Simulation summary

At the r2SCAN level, CrPt$_2$Cd (P4/mmm) shows a ρ$_{calc}$ of 14.68 g/cm³, a nearest-neighbor distance averaged over all atoms of 2.722 Å, a unit-cell parameter a of 2.847 Å, a unit-cell parameter c of 7.737 Å and an average Cd-site bond length (12 nearest neighbors) of 2.889 Å.
At the r2SCAN level, SnSeO (P3$_1$) ((0001) biaxial strain, ε = -1%) shows an electron effective mass m* of 0.28 m₀.
According to r2SCAN, Ag$_3$CuIn$_4$Te$_8$ (P$\bar{4}$) has a unit-cell parameter a of 6.429 Å, a unit-cell parameter c of 12.80 Å, a ρ$_{calc}$ of 5.860 g/cm³ and a nearest-neighbor distance averaged over all atoms of 2.735 Å.
At the PBEsol level, Ni$_7$Li$_3$ (C2/m) shows an average Li-site bond length (12 nearest neighbors) of 2.468 Å.
According to r2SCAN, O'3-NaNiO2 (C2/m) has a unit-cell parameter a of 5.325 Å, a lattice parameter b of 2.828 Å, a unit-cell parameter c of 5.537 Å, a ρ$_{calc}$ of 4.843 g/cm³, a nearest-neighbor distance averaged over all atoms of 2.001 Å and a β (conventional cell) of 110.8 deg. In experiments on NaNiO2 (C2/m), a = 5.319, b = 2.845, c = 5.583 Å (Rietveld refinement of powder X-ray and neutron diffraction, on the paper's own axes) and the density is 4.72 g/cm³ (monoclinic low-temperature form).
According to r2SCAN, Zr3Ti3CoSeS (P-6) has a cell volume per atom of 17 Å^3/atom.
At the OFR2 level, Sr$_2$TiBiSe$_6$ (R$\bar{3}$) (remark: doubtful: it includes the strain energy of another functional's geometry) shows a formation energy from the elements of -1.2 eV atom⁻¹.
According to optB86b-vdW, Cs$_2$MnI$_6$ (Fm$\bar{3}$m) has a calculated bandgap energy of 0.0 eV.